First-principles data

Crystal, Space group, Case, Functional, Remark, Result, lab value
monoclinic RuPd2NiSi4, No. 6, -1.2% strain applied along the [100] axis, LDA (VWN), -, density of states within about 0.2 eV of the Fermi level 0.287 states/eV per atom, -
monoclinic ScYGaN3, No. 15, -, PBE, -, volume 12.2 Å³ per atom, -
trigonal Co2NBr, No. 156, -, MACE-MPA-0 (machine-learned potential), -, shear modulus (Hill average) 27.53 GPa; Young's modulus (Hill average) 71.15 GPa; elastic constant C11 121.5 GPa; elastic constant C12 58.44 GPa; elastic constant C13 14.58 GPa; elastic constant C33 106.0 GPa, -
high quartz (silica), -, +1.5% strain applied along the [1-100] axis, AM05, -, calculated smallest direct gap 5.906 eV, "unstrained SiO2 (P42/mnm): optical gap = 8.75 eV (single crystal, 290 K, optical absorption threshold)"
S, Pm-3m, -, PBE+D4, -, volume 16.5 Å³ per atom, S (Fddd): volume = 25.78 Å³/atom (diffraction)
orthorhombic Ag2CuSn, No. 31, shear strain of +4.5% between the [001] and [100] directions, PBEsol, -, density of states within about 0.2 eV of the Fermi level 0.260 states/eV per atom; energy relative to the unstrained cell 3.807 meV/atom; shear stress 1.649 GPa, -
monoclinic Pb3Sn2S5, No. 12, shear strain of +3.38% between the [100] and [010] directions, r2SCAN, -, calculated band gap 0.16 eV, -
trigonal AuCuIn2Sn4, No. 164, (10-10) in-plane biaxial strain of -0.8%, r2SCAN, -, volume 24.8 Å³ per atom, -
ScAg2, I4/mmm, -, WC, -, density of states within about 0.2 eV of the Fermi level 0.401 states/eV per atom; mean Fermi velocity 5.176 10⁵ m/s, -
cubic AgAl5S8, No. 216, external pressure of 12 GPa, optB88-vdW, -, mean electron mass 0.29 electron masses, -
rhombohedral ordered Sn0.25Si0.25Ge0.5, No. 160, +0.8% strain applied along the [0001] axis, revTPSS, -, "density of states within about 0.2 eV of the Fermi level 0.054 states/eV per atom; energy relative to the unstrained cell 0.600 meV/atom; uniaxial stress, positive in tension 0.927 GPa", -
monoclinic lithium thiogallate, No. 4, -, PBE, doubtful, hole mass (harmonic mean over directions) 0.929 m_e, -
rhombohedral ordered In0.4Ga0.2Al0.4N, No. 160, -, PBE+D3(BJ), -, hole mass (harmonic mean over directions) 0.471 m_e, -
platinum diselenide, -, "sheet, in-plane uniaxial ε = +1%, ⊥ shortest lattice translation", PBEsol+SOC, -, lowest optical phonon at the zone centre (negative if imaginary) 175.6 cm⁻¹, -
rhombohedral TiWVC2, No. 160, (0001) in-plane biaxial strain of +1.2%, PBEsol, -, volume 11.1 Å³ per atom, -
rhombohedral Ti3CN, No. 148, -, PBEsol, -, density of states within about 0.2 eV of the Fermi level 0.723 states/eV per atom, -